{"compound": "ordered Ga₁.₅Al₀.₅NAs", "space_group": "Cmm2", "method": "r2SCAN", "density of states within about 0.2 eV of the Fermi energy [states/eV per atom]": 0.131}
{"compound": "FeCu₄S₄", "space_group": "I4̄2m", "method": "r2SCAN", "density of states within about 0.2 eV of the Fermi energy [states/eV per atom]": 0.322, "spin polarization around the Fermi energy [%]": 91.21, "highest spin magnetic moment among all atomic sites [Bohr magnetons]": 3.272}
{"compound": "ZrPtIn", "space_group": "P6₃/mmc", "method": "r2SCAN", "density of states within about 0.2 eV of the Fermi energy [states/eV per atom]": 0.433, "ħω_p (directional average) [eV]": 4.789, "basal-plane Drude plasma energy ħω_p [eV]": 4.073, "free-carrier plasma energy in the c direction [eV]": 5.970, "⟨ρλ⟩ (orientational average) [10⁻¹⁶ Ω m²]": 14.42, "ρλ figure of merit for basal-plane transport [10⁻¹⁶ Ω m²]": 19.27}
{"compound": "CaLa₂SnN", "space_group": "P4/mmm", "method": "LDA+SOC", "density of states within about 0.2 eV of the Fermi energy [states/eV per atom]": 0.492}
{"compound": "TiNbRu3Ga", "space_group": "Amm2", "system": "+3% uniaxial strain along [001]", "method": "PBEsol", "density of states within about 0.2 eV of the Fermi energy [states/eV per atom]": 0.206, "E(ε) − E(0) [meV per atom]": 10.53, "uniaxial stress σ (positive in tension) [GPa]": 7.826}
{"compound": "ZrRuSe", "space_group": "F-43m", "method": "LDA", "density of states within about 0.2 eV of the Fermi energy [states/eV per atom]": 0.152, "mean carrier speed at the Fermi energy [10⁵ m/s]": 2.521}
{"compound": "V₂CGe", "space_group": "P6₃/mmc", "method": "LDA", "density of states within about 0.2 eV of the Fermi energy [states/eV per atom]": 0.652}
{"compound": "Fe2AlB2", "space_group": "Cmmm", "method": "HSE06", "density of states within about 0.2 eV of the Fermi energy [states/eV per atom]": 0.147, "spin polarization around the Fermi energy [%]": 6.12, "highest spin magnetic moment among all atomic sites [Bohr magnetons]": 1.797, "lab value": "ordered moment = 1.19 μB (powder, for Fe, 2 K, saturation magnetization per Fe atom)"}
{"compound": "Ti5Ir", "space_group": "Cmmm", "method": "r2SCAN+SOC", "density of states within about 0.2 eV of the Fermi energy [states/eV per atom]": 1.461}
{"compound": "CaPdAs", "space_group": "P6̄m2", "method": "LDA (VWN)", "density of states within about 0.2 eV of the Fermi energy [states/eV per atom]": 0.458, "mean carrier speed at the Fermi energy [10⁵ m/s]": 6.109}
{"compound": "ScTi₂N₃", "space_group": "P3̄m1", "system": "on the lattice of ScHf2N3", "method": "r2SCAN", "density of states within about 0.2 eV of the Fermi energy [states/eV per atom]": 0.375, "ħω_p (directional average) [eV]": 4.354, "basal-plane Drude plasma energy ħω_p [eV]": 4.957, "free-carrier plasma energy in the c direction [eV]": 2.784, "⟨ρλ⟩ (orientational average) [10⁻¹⁶ Ω m²]": 13.32, "ρλ figure of merit for basal-plane transport [10⁻¹⁶ Ω m²]": 10.45}
{"compound": "Rh₃NiGa₂", "space_group": "P3̄m1", "system": "+1.5% shear strain between [0001] and [11-20]", "method": "vdW-DF-cx", "density of states within about 0.2 eV of the Fermi energy [states/eV per atom]": 0.971, "spin polarization around the Fermi energy [%]": -27.40, "highest spin magnetic moment among all atomic sites [Bohr magnetons]": 0.476}
{"compound": "V₄InC₂Sb", "space_group": "P6̄m2", "method": "r2SCAN+SOC", "density of states within about 0.2 eV of the Fermi energy [states/eV per atom]": 0.688}
{"compound": "α-zirconium monosilicide", "space_group": "Pnma", "method": "HSEsol", "density of states within about 0.2 eV of the Fermi energy [states/eV per atom]": 0.187}
{"compound": "TiGaSi", "space_group": "Cmcm", "system": "at 6 GPa", "method": "r2SCAN", "density of states within about 0.2 eV of the Fermi energy [states/eV per atom]": 0.463}
{"compound": "GdPd2In", "space_group": "Fm-3m", "system": "+2% biaxial strain in the (001) plane", "method": "r2SCAN", "density of states within about 0.2 eV of the Fermi energy [states/eV per atom]": 0.550, "mean carrier speed at the Fermi energy [10⁵ m/s]": 6.331, "spin polarization around the Fermi energy [%]": 1.07, "highest spin magnetic moment among all atomic sites [Bohr magnetons]": 7.119, "E(ε) − E(0) [meV per atom]": 5.235, "average in-plane stress (σxx + σyy)/2 (tensile > 0) [GPa]": 2.291}
{"compound": "ZrVN", "space_group": "P3m1", "method": "r2SCAN+SOC", "density of states within about 0.2 eV of the Fermi energy [states/eV per atom]": 0.470, "mean carrier speed at the Fermi energy [10⁵ m/s]": 2.473}
{"compound": "Ta₃Mo₂", "space_group": "R3̄m", "method": "OFR2", "density of states within about 0.2 eV of the Fermi energy [states/eV per atom]": 0.737}
{"compound": "HfTiPtSe₆", "space_group": "P3m1", "method": "optB88-vdW", "density of states within about 0.2 eV of the Fermi energy [states/eV per atom]": 0.192}
{"compound": "Al (aluminum)", "space_group": "Cmcm", "method": "r2SCAN", "density of states within about 0.2 eV of the Fermi energy [states/eV per atom]": 0.377, "mean carrier speed at the Fermi energy [10⁵ m/s]": 13.25}
{"compound": "BaSnZnSb₂", "space_group": "Cmc2₁", "system": "at 2 GPa", "method": "r2SCAN+SOC", "density of states within about 0.2 eV of the Fermi energy [states/eV per atom]": 0.105}
{"compound": "LuRhPt", "space_group": "Imma", "method": "r2SCAN", "density of states within about 0.2 eV of the Fermi energy [states/eV per atom]": 0.837, "ħω_p (directional average) [eV]": 4.462, "⟨ρλ⟩ (orientational average) [10⁻¹⁶ Ω m²]": 10.85}
{"compound": "Hf₂ZrCuN", "space_group": "P4/mmm", "system": "on the lattice of Hf2ZrAgN", "method": "r2SCAN-L", "density of states within about 0.2 eV of the Fermi energy [states/eV per atom]": 0.467}
{"compound": "Sr3ZnO", "space_group": "Pm-3m", "system": "on the lattice of Ca3ZnO", "method": "SCAN", "density of states within about 0.2 eV of the Fermi energy [states/eV per atom]": 0.822}